Calculated properties

- Sm6O6TeS2 (P-31m, no. 162): DFT-PBEsol mass per unit volume 7.354 g/cm³, nearest-neighbor distance averaged over all atoms 2.410 angstrom, unit-cell parameter a 6.723 angstrom, c-axis lattice parameter 6.864 angstrom, mean interatomic distance between sulfur and its 6 nearest neighbouring atoms 2.976 angstrom, mean interatomic distance between tellurium and its 6 nearest neighbouring atoms 3.043 angstrom
- AlCs2HF4 (P4/mmm, no. 123): DFT-HSE06 mass per unit volume 3.650 g/cm³, nearest-neighbor distance averaged over all atoms 2.129 angstrom, unit-cell parameter a 6.654 angstrom, c-axis lattice parameter 3.800 angstrom, average distance from F to the nearest atom 1.796 angstrom, average distance from H to the nearest atom 1.900 angstrom
- Pb2Sn2ZnNi2 (Cm, no. 8): DFT-r2SCAN mass per unit volume 9.552 g/cm³, nearest-neighbor distance averaged over all atoms 2.628 angstrom, mean interatomic distance between tin and its 4 nearest neighbouring atoms 2.743 angstrom, mean interatomic distance between lead and its 4 nearest neighbouring atoms 2.759 angstrom
- TiNb2WCo2 (I4mm): DFT-r2SCAN mass per unit volume 10.06 g/cm³, nearest-neighbor distance averaged over all atoms 2.652 angstrom, unit-cell parameter a 4.439 angstrom, c-axis lattice parameter 17.93 angstrom, mean interatomic distance between titanium and its 8 nearest neighbouring atoms 2.657 angstrom, mean interatomic distance between niobium and its 8 nearest neighbouring atoms 2.686 angstrom
- Cd2AgCu3Si2S4Te4 (C2, no. 5): DFT-HSE06 mass per unit volume 5.178 g/cm³, nearest-neighbor distance averaged over all atoms 2.373 angstrom, unit-cell parameter a 8.433 angstrom, lattice parameter b 11.25 angstrom, c-axis lattice parameter 8.237 angstrom, β (conventional cell) 90.74 degrees
- Tl3AsO4 (P6_3, no. 173): DFT-HSE06 mass per unit volume 6.580 g/cm³, nearest-neighbor distance averaged over all atoms 2.003 angstrom, unit-cell parameter a 9.113 angstrom, c-axis lattice parameter 5.278 angstrom, mean interatomic distance between arsenic and its 4 nearest neighbouring atoms 1.701 angstrom [measured: a = 8.526, c = 5.238 Å (single crystal, 298 K, single-crystal X-ray diffraction)]
- Y5ScNi2Zn4 (C2/m): DFT-r2SCAN mass per unit volume 5.801 g/cm³, nearest-neighbor distance averaged over all atoms 2.911 angstrom, unit-cell parameter a 9.918 angstrom, lattice parameter b 6.932 angstrom, c-axis lattice parameter 7.642 angstrom, β (conventional cell) 108.9 degrees
- Te2O2SeS (Pm, no. 6): HSE06+D3 mass per unit volume 5.384 g/cm³, nearest-neighbor distance averaged over all atoms 2.121 angstrom, mean interatomic distance between selenium and its 2 nearest neighbouring atoms 2.595 angstrom, mean interatomic distance between sulfur and its 2 nearest neighbouring atoms 2.487 angstrom
- InAu8 (I4/mmm, no. 139): DFT-r2SCAN mass per unit volume 17.43 g/cm³, nearest-neighbor distance averaged over all atoms 2.929 angstrom, unit-cell parameter a 8.794 angstrom, c-axis lattice parameter 4.167 angstrom, mean interatomic distance between gold and its 12 nearest neighbouring atoms 2.936 angstrom
- Ag3ICl2Br6 (C2/m, no. 12): DFT-r2SCAN mass per unit volume 4.698 g/cm³, nearest-neighbor distance averaged over all atoms 2.612 angstrom, unit-cell parameter a 7.442 angstrom, lattice parameter b 12.33 angstrom, c-axis lattice parameter 7.731 angstrom, β (conventional cell) 94.28 degrees
- NiPd3Ge8 (C2, no. 5): DFT-r2SCAN mass per unit volume 7.918 g/cm³, nearest-neighbor distance averaged over all atoms 2.541 angstrom, unit-cell parameter a 5.935 angstrom, lattice parameter b 11.43 angstrom, c-axis lattice parameter 5.927 angstrom, β (conventional cell) 90.01 degrees
- Pt5PdFe2 (I4/mmm, no. 139): DFT-PBEsol (remark: not the ground state) mass per unit volume 17.36 g/cm³, nearest-neighbor distance averaged over all atoms 2.722 angstrom, unit-cell parameter a 5.447 angstrom, c-axis lattice parameter 7.695 angstrom, mean interatomic distance between palladium and its 12 nearest neighbouring atoms 2.723 angstrom, mean interatomic distance between platinum and its 12 nearest neighbouring atoms 2.723 angstrom
- Ag4Ni5 (C2/m): DFT-r2SCAN mass per unit volume 9.831 g/cm³, nearest-neighbor distance averaged over all atoms 2.516 angstrom, unit-cell parameter a 9.685 angstrom, lattice parameter b 2.773 angstrom, c-axis lattice parameter 9.732 angstrom, β (conventional cell) 110.4 degrees
- RhIr3V12 (Fm-3, no. 202): DFT-r2SCAN mass per unit volume 9.942 g/cm³, nearest-neighbor distance averaged over all atoms 2.450 angstrom, unit-cell parameter a 9.519 angstrom, mean interatomic distance between iridium and its 12 nearest neighbouring atoms 2.660 angstrom, mean interatomic distance between rhodium and its 12 nearest neighbouring atoms 2.663 angstrom
- Sr4Hf4O11 (Pmm2): DFT-r2SCAN mass per unit volume 7.522 g/cm³, nearest-neighbor distance averaged over all atoms 2.170 angstrom, unit-cell parameter a 5.799 angstrom, lattice parameter b 8.132 angstrom, c-axis lattice parameter 5.807 angstrom, mean interatomic distance between hafnium and its 5 nearest neighbouring atoms 2.074 angstrom
- Ni3Ti (P6_3/mmc, no. 194): DFT-PBEsol mass per unit volume 8.260 g/cm³, nearest-neighbor distance averaged over all atoms 2.463 angstrom, unit-cell parameter a 5.031 angstrom, c-axis lattice parameter 4.107 angstrom, mean interatomic distance between titanium and its 12 nearest neighbouring atoms 2.527 angstrom, mean interatomic distance between nickel and its 12 nearest neighbouring atoms 2.512 angstrom